| Compound | Space group | System | Method | Remark | Volume [Å³/atom] | experimental value |
|---|---|---|---|---|---|---|
| TaCsAs2O8 | C2/m, no. 12 | -1% biaxial strain in the (010) plane | PET-MAD-S 1.6 (machine-learned potential) | - | 17.7 | - |
| CoRhScSi2 | C2, no. 5 | -0.5% uniaxial strain along [100] | PET-OMat-S (machine-learned potential) | - | 14.7 | - |
| C6H16CoN10O8 | P-1, no. 2 | - | r2SCAN+D3(BJ) | - | 8.4 | volume 8.76 Å³/atom (193 K, diffraction) |
| Ir2SrSi2 | I4/mmm, no. 139 | - | PET-OMAD-S (machine-learned potential) | - | 17.5 | - |
| GeSiC | Ima2 | - | r2SCAN | - | 13.7 | - |
| AgSiBi2Te4 | P2/m, no. 10 | at 2 GPa | PBEsol | - | 26.8 | - |
| InCdBr3 | Pnma, no. 62 | - | MACE-MPA-0 (machine-learned potential) | - | 33.0 | - |
| HfSc2Ba3O9 | P-3m1, no. 164 | -1% biaxial strain in the (0001) plane | vdW-DF-cx | - | 14.3 | - |
| Ti2ZrSe2Te4 | P3m1 | +1.6% biaxial strain in the (0001) plane | rVV10 | - | 28.6 | - |
| Cu7Hg | Fm-3m, no. 225 | - | PBEsol | - | 12.6 | - |
| gamma''-Ni3Nb | I4/mmm, no. 139 | +2% uniaxial strain along [001] | PET-OMat-S (machine-learned potential) | - | 12.5 | unstrained Ni3Nb (I4/mmm): volume 12.14 Å³/atom (diffraction) |
| Pb4SiGe3 | R3m | - | SevenNet-l3i5 (machine-learned potential) | doubtful: it relaxed to a cell whose proportions differ from the given one's by over 8% | 31.8 | - |
| W3Zr2Nb3 | Immm, no. 71 | - | HSE06 | - | 18.1 | - |
| YPd2Bi | P4/mmm | P4/mmm order with 67% unlike pairs | PBEsol | - | 20.1 | - |
| AlGaY2N4 | C2/m, no. 12 | +1% uniaxial strain along [010] | PET-OMAD-S (machine-learned potential) | - | 11.5 | - |
| TlGaSeTe | R3m | - | HSE06+D3(BJ) | - | 28.8 | - |